Computed values

Al2PAs (space group C2) / PET-MAD-S 1.6 (machine-learned potential) / lowest zone-center optical phonon frequency (negative if imaginary) 102.4 cm-1
LuNi5 (space group No. 191) / revTPSS / N(E) within ~0.2 eV of EF 0.890 states/eV per atom / spin polarization around the Fermi energy -31.83 % / largest on-site spin moment 0.382 μ_B
NaSnSb (space group No. 186) / PET-MAD-S 1.6 (machine-learned potential) / modulus of rigidity (Hill average) 14.79 GPa / Young's modulus (Voigt–Reuss–Hill average) 37.62 GPa / c11 57.71 GPa / c12 17.60 GPa / c13 19.76 GPa / c33 29.56 GPa
CdZn2SeTe2 (space group Cm) / vdW-DF2 / orientationally averaged effective hole mass (harmonic average) 0.152 m₀
Ti3WSi8 (space group Amm2), -1% uniaxial strain along [100] / PBE / maximum first-shell bond length around titanium 2.832 Å / mean lateral strain ε_lat 0.338 %
SiC (space group No. 156) / GW (G0W0@PBEsol) / calculated Eg 2.6 eV [experiment: SiC (α (hexagonal), P63mc): band gap = 2.9 eV]
TlSrWNbO6 (space group No. 216) / SevenNet-l3i5 (machine-learned potential) / V/N 14 Å3/atom
NbWReS6, two-dimensional structure / WC / E_vac − E_CBM 4.4 eV
SnGe3Se3Te (space group No. 6) / rVV10 / ΔEf -0.3 eV atom⁻¹
In2B2P3As (space group No. 25), +0.75% (100) biaxial strain / PBEsol / N(E) within ~0.2 eV of EF 0.120 states/eV per atom / strain energy per atom 1.117 meV/atom / mean in-plane stress (negative in compression) 1.237 GPa
diamond (C), -1.5% (001) biaxial strain / PET-OMat-S (machine-learned potential) / V/N 6 Å3/atom [experiment: unstrained C (Fd-3m): volume = 5.67 Å³/atom (293 K, diffraction)]
KOs2S6 (space group No. 227) / r2SCAN+rVV10 / V/N 23 Å3/atom
HfTi5C3N3 (space group No. 8), +3.6% (100) biaxial strain / GFN1-xTB (tight binding) / strain energy per atom 32.17 meV/atom / mean in-plane stress (negative in compression) 13.10 GPa
ZnSiN2 (space group P3m1), +0.75% biaxial strain in the (0001) plane / MACE-MPA-0 (machine-learned potential) / lowest zone-center optical phonon frequency (negative if imaginary) 162.3 cm-1
Mo (space group Im-3m) / WC / N(E) within ~0.2 eV of EF 0.618 states/eV per atom / mean carrier speed at the Fermi energy 8.000 10⁵ m/s
KMnAlF6 (space group Imma) / PBE+U / largest on-site spin moment 4.680 μ_B
protoenstatite (MgSiO3), -2.4% (001) biaxial strain / LDA / CBM effective mass 0.44 m₀
GaAs (space group No. 194) / MACE-MPA-0 (machine-learned potential) / bulk modulus B0 71 GPa [experiment: GaAs (zincblende, F-43m): bulk modulus = 74.8 GPa]
L12 FeNi3 / r2SCAN / total magnetic moment per atom 1.3 μB/atom [experiment: saturation moment per atom = 1.183 μB (magnetic induction)]
beta-MgPd3 (space group Pm-3m) / PBE / crystal density 9.133 g cm⁻³ / average nearest-neighbor distance ⟨dNN⟩ 2.806 Å / lattice parameter a 3.968 Å / average of the 12 shortest interatomic distances from the Mg site 2.806 Å
Ru5Pt3Ag2 (space group No. 65) / PBE / ΔEf 0.4 eV atom⁻¹
K2TaNbO6 (space group P4/mmm), +1.2% uniaxial strain along [001] / PBE / lattice parameter a 4.018 Å / cell parameter along the c axis 8.148 Å / crystal density 5.657 g cm⁻³ / average nearest-neighbor distance ⟨dNN⟩ 2.181 Å / d_min(Nb–first shell) 2.009 Å / maximum first-shell bond length around niobium 2.038 Å
TiSnS4 (space group No. 156) / PBE+D3(BJ) / ΔEf -0.9 eV atom⁻¹
MgZn4O5 (space group R3m), +4.5% biaxial strain in the (0001) plane, other dimensions held / PBE / average nearest-neighbor distance ⟨dNN⟩ 2.037 Å / d_min(Mg–first shell) 2.032 Å / maximum first-shell bond length around magnesium 2.061 Å
Hf2TiNbN4 (space group No. 47) / PET-OMat-S (machine-learned potential) / modulus of rigidity (Hill average) 130.9 GPa / Young's modulus (Voigt–Reuss–Hill average) 339.0 GPa / Poisson's ratio from the Hill-averaged bulk and shear moduli 0.295 / speed of sound (longitudinal, polycrystalline) 6.570 km/s / vt (polycrystal) 3.545 km/s / θD from the mean sound velocity 529.2 K
SnSSe (space group No. 164), +1% (0001) biaxial strain / WC / calculated Eg 0.6 eV [experiment: SnSSe (alloy, P-3m1): band gap = 1.59 eV (nanostructure, diffuse reflectance)]
MnRu3 (space group R-3m) / PBEsol (remark: not the ground state) / V/N 13 Å3/atom
HfNbN2 (space group P-6) / PBE / crystal density 10.24 g cm⁻³ / average nearest-neighbor distance ⟨dNN⟩ 2.131 Å / lattice parameter a 5.317 Å / cell parameter along the c axis 5.949 Å / mean first-shell distance ⟨R⟩ for the Nb site 2.165 Å
ordered Cs0.5Rb0.5Cl (space group No. 164), +2% (0001) biaxial strain / PBEsol / out-of-plane strain ε⊥ for the (0001) orientation -1.356 %
PbSrZr2O6 (space group Amm2) / LDA / V/N 14 Å3/atom
RbGaO2 (space group No. 227), (001) plane strained biaxially by +2%, remaining dimensions unchanged / PBEsol / average nearest-neighbor distance ⟨dNN⟩ 2.246 Å / d_min(Rb–first shell) 3.479 Å / maximum first-shell bond length around rubidium 3.669 Å
Nb2CS MAX phase / r2SCAN+rVV10 / N(E) within ~0.2 eV of EF 0.392 states/eV per atom